Calculated properties

[r2SCAN meta-GGA] B2 RhAl (Pm-3m), +0.75% equibiaxial strain in (001): mean atomic volume = 13.3 Å^3/atom
[SevenNet-l3i5 (machine-learned potential)] TiCo6Pt5 (Cmmm) (remark: without LO-TO splitting): highest phonon wavenumber at q = 0 (without LO–TO splitting) = 259 1/cm
[HSE06 hybrid DFT] BaLaTi2O6 (P4/mmm): density of states within about 0.2 eV of the Fermi energy = 0.161 states/eV per atom
[HSE06 hybrid DFT] AmO2 (I41/amd): net magnetization = 1.67 Bohr magnetons per atom
[B1WC] Li3CeSb2 (P-3m1), +2.4% shear strain between [11-20] and [1-100]: maximum atom-resolved spin moment = 0.986 μB
[DFT (PBEsol)] In2Al3As4Sb (Imm2) (remark: doubtful): hole effective mass (harmonic mean over directions) = 0.120 m_e
[PBEsol+DMFT] SnSiMn6Ge4 (P6/mmm): calculated energy band gap = 0.00 eV
[TPSS] MgCd2Zn2O5 (C222) (remark: doubtful: it includes the strain energy of another functional's geometry): ΔE relative to the I-4m2 configuration = -2.776 meV atom⁻¹
[DFT (PBEsol)] Sc2SbTe (Pmmn) (remark: without LO-TO splitting): highest phonon wavenumber at q = 0 (without LO–TO splitting) = 258 1/cm
[r2SCAN meta-GGA] MgY3Rh3Zn2 (Amm2): E_f = -0.73 eV atom⁻¹
[ωB97X] Cs5AuO2Te (P4/mmm), uniaxial strain ε = -0.75% along [001]: calculated E_g^dir = 6.258 eV, median energy of optical transitions = 12.01 eV
[MACE-MPA-0 (machine-learned potential)] high-pressure orthorhombic FeP4: mean atomic volume = 13.9 Å^3/atom; vs observed: volume 14.13 Å³/atom (diffraction)
[AM05] Sc2InS (R-3m): mean atomic volume = 20.3 Å^3/atom
[r²SCAN+SOC] Ba2PdAu3Ga4 (P-4m2): calculated energy band gap = 0.00 eV
[HSE06 hybrid DFT] U2PdC2 (I4/mmm): net magnetization = 0.77 Bohr magnetons per atom
[BLYP] In4Ga2Sb3As3 (P-4m2): mean atomic volume = 33.3 Å^3/atom
[BEEF-vdW] KGaPbS4 (I-4): E_f = -0.65 eV atom⁻¹
[HSE06 hybrid DFT] BaRhIrSn2 (I-4m2): calculated energy band gap = 0.00 eV
[HSE06 hybrid DFT] Zr2CrAu (P4/mmm): density of states within about 0.2 eV of the Fermi energy = 0.517 states/eV per atom, average band velocity magnitude at E_F = 5.717 10⁵ m/s
[HSE06 hybrid DFT] B-Ta2O5 (C2/c), +2% equibiaxial strain in (100): calculated E_g^dir = 4.795 eV, total energy per atom referenced to zero strain = 7.829 meV atom⁻¹, ⟨σ_∥⟩ (tension positive) = 5.372 GPa; vs observed: unstrained Ta2O5 (Amm2): band gap 4.0 eV (powder, diffuse reflectance)
[r²SCAN+D3(BJ)] C2H5N3O3 (Cc), 4 GPa: first-shell O bond distance (max.) = 1.242 Å, change in cell volume = -11.79 %
[rev-vdW-DF2] TiBr2Cl (Amm2), -0.5% equibiaxial strain in (100): total energy per atom referenced to zero strain = 0.146 meV atom⁻¹, ⟨σ_∥⟩ (tension positive) = -0.137 GPa
[SevenNet-l3i5 (machine-learned potential)] Pd2PtCd2O8 (C2/m): mean atomic volume = 13.5 Å^3/atom
[SevenNet-l3i5 (machine-learned potential)] YGaCO (P63mc): lowest zone-center optical phonon frequency (negative if imaginary) = 83.72 1/cm
[MACE-MPA-0 (machine-learned potential)] Hf3Pd2Ni2P4 (Pm): mean atomic volume = 15.6 Å^3/atom
[OFR2] VSiC2 (P3m1), uniaxial strain ε = -0.5% along [11-20]: density of states within about 0.4 eV of the Fermi energy = 0.364 states/eV per atom
[HSE06 hybrid DFT] Pb2LaTaO6 (R-3): second-order elastic constant C33 = 145.2 GPa, second-order elastic constant C44 = 51.90 GPa, Poisson's ratio ν_H in the Hill approximation = 0.317, isotropic aggregate V_P = 4.106 km/s, S-wave velocity of the polycrystalline material = 2.127 km/s, θ_D^el = 283.9 K
[LDA (VWN)] HfTa (Pm-3m), -2.25% biaxial strain in the (001) plane: density of states within about 0.2 eV of the Fermi energy = 1.792 states/eV per atom, average band velocity magnitude at E_F = 4.393 10⁵ m/s
[DFT (PBEsol)] InGaAlP3 (P3m1): hole effective mass (harmonic mean over directions) = 0.248 m_e, arithmetic mean of the Voigt and Reuss shear moduli = 41.59 GPa, Young's modulus (Voigt–Reuss–Hill average) = 105.9 GPa, second-order elastic constant C11 = 140.6 GPa, second-order elastic constant C12 = 49.58 GPa
[MACE-MPA-0 (machine-learned potential)] Ba2Au3 (R-3m): E_f = -0.72 eV atom⁻¹
[PET-OMat-S (machine-learned potential)] TiTaCo2Al4 (Pmm2), +1.5% biaxial strain in the (010) plane, other dimensions held: total energy per atom referenced to zero strain = 6.103 meV atom⁻¹, ⟨σ_∥⟩ (tension positive) = 4.359 GPa
[HSE06+D3] GeI4 (I-42m), at 6 GPa: calculated energy band gap = 1.26 eV